Formula, Symmetry, measured, Theory, Remark, Result
Ni8O7(O2), "R-3m, #166", -, r2SCAN+U+rVV10, -, largest atom-resolved magnetic moment 1.66 μ_B; saturation magnetic polarisation Js 0.00 T; magnetic energy difference ΔE = E_other − EFM (lowest-energy other order) -100 meV per magnetic atom
Li7SrCo10Al12, "Amm2, #38", -, DFT (r2SCAN), -, largest atom-resolved magnetic moment 0.75 μ_B; saturation magnetic polarisation Js 0.00 T; magnitude of the spin polarization at the Fermi level 0.00 %
LaGd5Al6O18, "P321, #150", -, DFT (r2SCAN), the magnetic order is undecided, largest atom-resolved magnetic moment 6.87 μ_B; saturation magnetic polarisation Js 0.26 T; magnetic energy difference ΔE = E_other − EFM (lowest-energy other order) -2 meV per magnetic atom
Pd2USe4, "I41/a, #88", -, DFT (r2SCAN), -, largest atom-resolved magnetic moment 2.07 μ_B; saturation magnetic polarisation Js 0.15 T; magnetic energy difference ΔE = E_other − EFM (lowest-energy other order) 1 meV per magnetic atom
Mn4ScN5, Immm, -, DFT-PBEsol, -, largest atom-resolved magnetic moment 2.77 μ_B; saturation magnetic polarisation Js 0.00 T; magnitude of the spin polarization at the Fermi level 0.00 %; magnetic energy difference ΔE = E_other − EFM (lowest-energy other order) -24 meV per magnetic atom
Ni2Pt, C2/c, -, DFT (r2SCAN), -, largest atom-resolved magnetic moment 0.89 μ_B; saturation magnetic polarisation Js 0.63 T; magnitude of the spin polarization at the Fermi level 75 %; magnetic energy difference ΔE = E_other − EFM (lowest-energy other order) 61 meV per magnetic atom
CuF2, "Cmc21, #36", "CuF2 (monoclinic distorted rutile, P21/c): ordered moment 0.75 μB (for Cu, neutron powder diffraction)", HSE06+D3, -, largest atom-resolved magnetic moment 0.81 μ_B; saturation magnetic polarisation Js 0.00 T; magnetic energy difference ΔE = E_other − EFM (lowest-energy other order) -6 meV per magnetic atom
Sr3Ru3O13, "P-1, #2", -, DFT (r2SCAN), the magnetic order is undecided, largest atom-resolved magnetic moment 0.72 μ_B; saturation magnetic polarisation Js 0.00 T; magnitude of the spin polarization at the Fermi level 0.00 %; magnetic energy difference ΔE = E_other − EFM (lowest-energy other order) -4 meV per magnetic atom
TlGd4Al3Ta2O16, "Cc, #9", -, r2SCAN+rVV10, the magnetic order is undecided, largest atom-resolved magnetic moment 6.86 μ_B; saturation magnetic polarisation Js 0.00 T; magnetic energy difference ΔE = E_other − EFM (lowest-energy other order) -2 meV per magnetic atom
CoO2, Fd-3m, -, DFT (r2SCAN), -, largest atom-resolved magnetic moment 0.63 μ_B; saturation magnetic polarisation Js 0.38 T; magnitude of the spin polarization at the Fermi level 100 %; magnetic energy difference ΔE = E_other − EFM (lowest-energy other order) 25 meV per magnetic atom
AlTi15O32, "P-4m2, #115", -, r2SCAN+U, the magnetic order is undecided, largest atom-resolved magnetic moment 0.16 μ_B; saturation magnetic polarisation Js 0.02 T; magnitude of the spin polarization at the Fermi level 74 %; magnetic energy difference ΔE = E_other − EFM (lowest-energy other order) 0.0 meV per magnetic atom
HfMnSi, Pnma, -, DFT (r2SCAN), -, largest atom-resolved magnetic moment 3.06 μ_B; saturation magnetic polarisation Js 0.00 T; magnitude of the spin polarization at the Fermi level 0.00 %; magnetic energy difference ΔE = E_other − EFM (lowest-energy other order) -65 meV per magnetic atom
Cr5O12, Pbcn, -, r2SCAN+U, -, largest atom-resolved magnetic moment 2.27 μ_B; saturation magnetic polarisation Js 0.00 T; magnetic energy difference ΔE = E_other − EFM (lowest-energy other order) -20 meV per magnetic atom
Cd2Al4Cr3Te12, "C2/m, #12", -, r2SCAN+rVV10, the magnetic order is undecided, largest atom-resolved magnetic moment 3.42 μ_B; saturation magnetic polarisation Js 0.18 T; magnitude of the spin polarization at the Fermi level 100 %; magnetic energy difference ΔE = E_other − EFM (lowest-energy other order) 2 meV per magnetic atom
Co19Ir5, "P-3m1, #164", -, DFT (r2SCAN), -, largest atom-resolved magnetic moment 2.14 μ_B; saturation magnetic polarisation Js 1.74 T; magnitude of the spin polarization at the Fermi level 61 %; magnetic energy difference ΔE = E_other − EFM (lowest-energy other order) 55 meV per magnetic atom
NaTi2O4, Fd-3m, -, DFT (r2SCAN), -, largest atom-resolved magnetic moment 0.26 μ_B; saturation magnetic polarisation Js 0.11 T; magnitude of the spin polarization at the Fermi level 25 %; magnetic energy difference ΔE = E_other − EFM (lowest-energy other order) 4 meV per magnetic atom
Ba4Sr2Ti2V3O16, "I4/mmm, #139", -, DFT (r2SCAN), the magnetic order is undecided, largest atom-resolved magnetic moment 0.94 μ_B; saturation magnetic polarisation Js 0.10 T; magnitude of the spin polarization at the Fermi level 100 %; magnetic energy difference ΔE = E_other − EFM (lowest-energy other order) -1 meV per magnetic atom
Ni3Mn3V4O16, "R32, #155", -, r2SCAN+U, the magnetic order is undecided, largest atom-resolved magnetic moment 4.10 μ_B; saturation magnetic polarisation Js 0.24 T; magnetic energy difference ΔE = E_other − EFM (lowest-energy other order) -5 meV per magnetic atom
MnU4N8, "P-1, #2", -, DFT (r2SCAN), -, largest atom-resolved magnetic moment 3.31 μ_B; saturation magnetic polarisation Js 0.46 T; magnitude of the spin polarization at the Fermi level 100 %
Zr3Ti3ZnSb, "R3, #146", -, r2SCAN+rVV10, the magnetic order is undecided, largest atom-resolved magnetic moment 0.72 μ_B; saturation magnetic polarisation Js 0.06 T; magnitude of the spin polarization at the Fermi level 9 %; magnetic energy difference ΔE = E_other − EFM (lowest-energy other order) -8 meV per magnetic atom
BaTi2As2O, "P4/mmm, #123", -, DFT (r2SCAN), -, largest atom-resolved magnetic moment 0.44 μ_B; saturation magnetic polarisation Js 0.00 T; magnitude of the spin polarization at the Fermi level 0.00 %; magnetic energy difference ΔE = E_other − EFM (lowest-energy other order) -25 meV per magnetic atom
CuPt2O3, "Ama2, #40", -, DFT (r2SCAN), -, largest atom-resolved magnetic moment 0.58 μ_B; saturation magnetic polarisation Js 0.00 T; magnetic energy difference ΔE = E_other − EFM (lowest-energy other order) -16 meV per magnetic atom
LiMgMnIn12Ga2As16, "Fmm2, #42", -, r2SCAN+rVV10, the magnetic order is undecided, largest atom-resolved magnetic moment 4.04 μ_B; saturation magnetic polarisation Js 0.06 T; magnitude of the spin polarization at the Fermi level 50 %
FeNiGa4, "P4/mmm, #123", -, r2SCAN+rVV10, -, largest atom-resolved magnetic moment 1.99 μ_B; saturation magnetic polarisation Js 0.00 T; magnitude of the spin polarization at the Fermi level 0.00 %; magnetic energy difference ΔE = E_other − EFM (lowest-energy other order) -216 meV per magnetic atom
Zr2Cu3, "I4/mmm, #139", -, DFT (r2SCAN), the magnetic order is undecided, largest atom-resolved magnetic moment 0.25 μ_B; saturation magnetic polarisation Js 0.00 T; magnitude of the spin polarization at the Fermi level 0.00 %; magnetic energy difference ΔE = E_other − EFM (lowest-energy other order) -2 meV per magnetic atom
K2Ni7O14, "R-3, #148", -, r2SCAN+U+rVV10, -, largest atom-resolved magnetic moment 1.62 μ_B; saturation magnetic polarisation Js 0.00 T; magnetic energy difference ΔE = E_other − EFM (lowest-energy other order) -4 meV per magnetic atom
Ba2CeYTi2N6, P-1, -, DFT (r2SCAN), the magnetic order is undecided, largest atom-resolved magnetic moment 0.89 μ_B; saturation magnetic polarisation Js 0.06 T; magnetic energy difference ΔE = E_other − EFM (lowest-energy other order) 0.0 meV per magnetic atom
CrNb2O3, P4/mmm, -, DFT (r2SCAN), -, largest atom-resolved magnetic moment 2.06 μ_B; saturation magnetic polarisation Js 0.00 T; magnitude of the spin polarization at the Fermi level 0.00 %; magnetic energy difference ΔE = E_other − EFM (lowest-energy other order) -30 meV per magnetic atom
Ta3V3Ni16Si7, "Fmm2, #42", -, DFT (r2SCAN), -, largest atom-resolved magnetic moment 1.69 μ_B; saturation magnetic polarisation Js 0.05 T; magnitude of the spin polarization at the Fermi level 3 %; magnetic energy difference ΔE = E_other − EFM (lowest-energy other order) -36 meV per magnetic atom
LiMn31Si8B12, Pm, -, DFT (r2SCAN), the magnetic order is undecided, largest atom-resolved magnetic moment 3.08 μ_B; saturation magnetic polarisation Js 1.75 T; magnitude of the spin polarization at the Fermi level 10 %; magnetic energy difference ΔE = E_other − EFM (lowest-energy other order) 3 meV per magnetic atom
EuIn15Te7Se16I, "P1, #1", -, r2SCAN+rVV10, the magnetic order is undecided, largest atom-resolved magnetic moment 6.85 μ_B; saturation magnetic polarisation Js 0.06 T; magnetic energy difference ΔE = E_other − EFM (lowest-energy other order) 0.0 meV per magnetic atom
Nb2CoAl3, "P63/mmc, #194", -, DFT (r2SCAN), the magnetic order is undecided, largest atom-resolved magnetic moment 1.01 μ_B; saturation magnetic polarisation Js 0.00 T; magnitude of the spin polarization at the Fermi level 0.00 %; magnetic energy difference ΔE = E_other − EFM (lowest-energy other order) -2 meV per magnetic atom